First-principles data

Formula & Symmetry & Case & Method & Remark & Result & measured \\
\hline
O3 Sb1 Ti1 & Pm3̄m & at 4 GPa & DFT (PBEsol) & - & a-axis lattice constant 3.871 angstrom; ρ_calc 6.228 g/cm³; average nearest-neighbour interatomic distance 2.096 angstrom; mean Sb-site bond distance (CN = 12) 2.738 angstrom & - \\
Fe2 Mn1 Ni5 Pt4 & Pmmm & - & LAK & doubtful: it includes the strain energy of another functional's geometry & ΔEf -0.32 eV/atom & - \\
ordered Ge₀.₂₅Si₀.₇₅O₂ & C2/m & -2.4% equibiaxial strain in (001), other strain components zero & r2SCAN meta-GGA & - & calculated min. direct gap 5.481 eV & - \\
Bi5 Sb1 Te9 & - & atomically thin sheet & r2SCAN+D4 & - & ionization potential 5.54 eV & - \\
Al1 Ga1 In2 O1 S5 & Cm & - & r2SCAN meta-GGA & - & a-axis lattice constant 15.46 angstrom; b-axis lattice constant 3.584 angstrom; cell length c 7.186 angstrom; ρ_calc 4.329 g/cm³; average nearest-neighbour interatomic distance 2.272 angstrom; conventional unit cell angle β 104.5 deg & - \\
FeCoPt & P3m1 & - & DFT (PBEsol) & - & a-axis lattice constant 2.650 angstrom; cell length c 6.206 angstrom; ρ_calc 13.63 g/cm³; average nearest-neighbour interatomic distance 2.491 angstrom & - \\
Bi1 Li2 Nb1 O6 & R3 & [0001] axis strained uniaxially by +1% & MACE-MPA-0 (machine-learned potential) & - & strain energy per atom 0.443 meV/atom; uniaxial tensile stress (negative in compression) 1.150 GPa & - \\
manganese aluminum & Pm3̄m & - & DFT (PBE) & - & net spin moment 0.93 μ_B/atom & - \\
Hf1 Ta3 & Cmmm & - & CHGNet 0.3.0 (machine-learned potential) & - & cell volume per atom 19.3 Å³ per atom & - \\
VMoO5 & I4mm & - & DFT (PBE) & - & DOS near EF (about ±0.2 eV) 0.305 states/eV per atom & - \\
Cu2 Ni1 Sn1 & Amm2 & [010] axis strained uniaxially by +2.4% & DFT (PBEsol) & - & cell volume per atom 13.4 Å³ per atom & unstrained Cu2 Ni1 Sn1 (Fm-3m): volume 13.26 Å³/atom (diffraction) \\
PbHg3Se2Te2 & R3m & - & DFT (PBE) & - & DOS near EF (about ±0.2 eV) 0.385 states/eV per atom & - \\